First-principles data

formula, space group, case, theory, remark, result, lab value
fluorite-type platinum dialuminide, Fm-3m, -1% (001) biaxial strain, PBE, -, N(E) within ~0.2 eV of E_F 0.397 states/eV per atom; mean Fermi speed 9.808 10⁵ m/s; E_strained − E_unstrained 1.577 meV atom⁻¹; mean in-plane stress (negative in compression) -1.449 GPa, -
Si5C4Ge, Imm2, "ε = -3% along [010], all other strain components zero", rev-vdW-DF2, -, N(E) within ~0.2 eV of E_F 0.069 states/eV per atom, -
MnP-type platinum silicide, -, -, PBE, -, N(E) within ~0.2 eV of E_F 0.238 states/eV per atom, -
Li2Fe2PAs, P4mm, +1% (110) biaxial strain, PBEsol, -, N(E) within ~0.2 eV of E_F 0.569 states/eV per atom; E_strained − E_unstrained 1.388 meV atom⁻¹; mean in-plane stress (negative in compression) 1.706 GPa, -
HfSn2, P6222, "+2.4% biaxial strain in the (0001) plane, other dimensions held", r2SCAN, -, N(E) within ~0.2 eV of E_F 0.407 states/eV per atom; mean in-plane stress (negative in compression) 5.058 GPa, -
tetragonal NbRu, -, under 6 GPa pressure, PBE, -, N(E) within ~0.2 eV of E_F 1.170 states/eV per atom; mean Fermi speed 4.615 10⁵ m/s, -
HfNbCN, R3m, -, r2SCAN, -, N(E) within ~0.2 eV of E_F 0.325 states/eV per atom; mean Fermi speed 6.773 10⁵ m/s, -
Ni3Fe, R-3m, -, vdW-DF, -, N(E) within ~0.2 eV of E_F 1.161 states/eV per atom; mean Fermi speed 2.788 10⁵ m/s; spin polarization near the Fermi level -67.95 %; highest spin moment of any atom 2.495 μB, "Ni3Fe (Pm-3m): ordered moment 2.97 μB (for Fe, neutron diffraction)"
Pd2CoNi, P-6m2, lattice fixed to that of Fe2CoNi, SCAN, -, N(E) within ~0.2 eV of E_F 0.838 states/eV per atom; mean Fermi speed 4.316 10⁵ m/s; spin polarization near the Fermi level -68.69 %; highest spin moment of any atom 1.977 μB, -
WMo, Cmme, "+3% biaxial strain in (100), no Poisson relaxation", r2SCAN, -, N(E) within ~0.2 eV of E_F 0.493 states/eV per atom; mean Fermi speed 7.261 10⁵ m/s; mean in-plane stress (negative in compression) 18.18 GPa, -
IrMoO5, Amm2, -, PBEsol, -, N(E) within ~0.2 eV of E_F 0.266 states/eV per atom, -
MgNiZn, Imma, -0.75% uniaxial deformation along [100], PBEsol, -, N(E) within ~0.2 eV of E_F 0.432 states/eV per atom; E_strained − E_unstrained 0.376 meV atom⁻¹; uniaxial stress (tension positive) -1.123 GPa, -
NaLaHf2Te6, Amm2, -, LAK, -, N(E) within ~0.2 eV of E_F 0.069 states/eV per atom, -
VTaGe2, Pmm2, -, PBEsol, -, N(E) within ~0.2 eV of E_F 0.523 states/eV per atom; mean Fermi speed 4.394 10⁵ m/s, -
HfNbO4, R-3m, -2% biaxial strain in the (0001) plane, PBEsol, -, N(E) within ~0.2 eV of E_F 0.826 states/eV per atom; E_strained − E_unstrained 6.872 meV atom⁻¹; mean in-plane stress (negative in compression) -6.186 GPa, -
Hf3TaN4, R-3m, -, PBE, -, N(E) within ~0.2 eV of E_F 0.347 states/eV per atom, -
CaAuNiP2, I-4m2, -, r2SCAN, -, N(E) within ~0.2 eV of E_F 0.263 states/eV per atom, -
LaOs3Si2, P6/mmm, -, r2SCAN, doubtful, N(E) within ~0.2 eV of E_F 0.803 states/eV per atom, -
silver indium selenide (AgInSe2), P4/mmm, lattice fixed to that of AgBiSe2, LDA, -, N(E) within ~0.2 eV of E_F 0.435 states/eV per atom, -
Cd3BN3, P4/mmm, -, PBE, -, N(E) within ~0.2 eV of E_F 0.081 states/eV per atom, -
SnReSeTe3, P3m1, -, LDA, -, N(E) within ~0.2 eV of E_F 0.664 states/eV per atom, -
LiMo3S6, P-3m1, -, PBE, -, N(E) within ~0.2 eV of E_F 0.561 states/eV per atom, -
Fe4PbSi3, R3, -, revTPSS, -, N(E) within ~0.2 eV of E_F 0.740 states/eV per atom; spin polarization near the Fermi level -76.16 %; highest spin moment of any atom 1.514 μB, -
TiVWN3, P3m1, -, PBE, -, N(E) within ~0.2 eV of E_F 0.511 states/eV per atom, -